lead cadmium tin sulfide (Pb<sub>3</sub>CdSnS<sub>5</sub>) (R3m) was studied in MACE-MPA-0 (machine-learned potential), where its atomic volume equals 25.3 A^3/atom.
Au<sub>2</sub>Co<sub>2</sub>TeO<sub>6</sub> (C2/m) was studied in MACE-MPA-0 (machine-learned potential), where its atomic volume equals 14.8 A^3/atom.
Sb<sub>2</sub>SO<sub>6</sub> (Ccce) was studied in SevenNet-l3i5 (machine-learned potential), where its atomic volume equals 13.0 A^3/atom.
Within GGA-PBEsol, Nb<sub>5</sub>CoRu<sub>5</sub>Pt intermetallic (Imm2) is found to have an atomic volume of 15.0 A^3/atom.
Within SCAN+rVV10, K2PdF6 (Fm-3m) is found to have an atomic volume of 14.6 A^3/atom. Experiment gives K2PdF6 (P-3m1) a volume of 14.68 Å³/atom (diffraction).
Sc<sub>4</sub>PdNi<sub>3</sub> intermetallic (R-3m) was studied in SG4, where its atomic volume equals 15.9 A^3/atom.
TaW<sub>3</sub>S<sub>4</sub>Se<sub>4</sub> (Imm2) ((010) biaxial strain, ε = -0.8%) was studied in rVV10, where its atomic volume equals 20.1 A^3/atom.
C<sub>9</sub>H<sub>5</sub>N (P-1) ((001) biaxial strain, ε = +0.75%) was studied in rVV10, where its atomic volume equals 11.0 A^3/atom. In the lab, unstrained C9H5N (P-1) shows a volume of 11.28 Å³/atom (120 K, diffraction).
Within SevenNet-0 (machine-learned potential), lanthanum tin oxide (La<sub>2</sub>SnO) (P4/nmm) is found to have an atomic volume of 26.6 A^3/atom.
Within r²SCAN, Fe<sub>2</sub>TeS<sub>6</sub> (P4<sub>2</sub>/mnm) (under 15 GPa pressure) is found to have an atomic volume of 16.2 A^3/atom.
Ta<sub>3</sub>MoCo<sub>3</sub>Al intermetallic (P-6m2) was studied in GGA-PBEsol, where its atomic volume equals 14.3 A^3/atom.
Within SG4, CeNiMg intermetallic (P-62m) is found to have an atomic volume of 19.7 A^3/atom.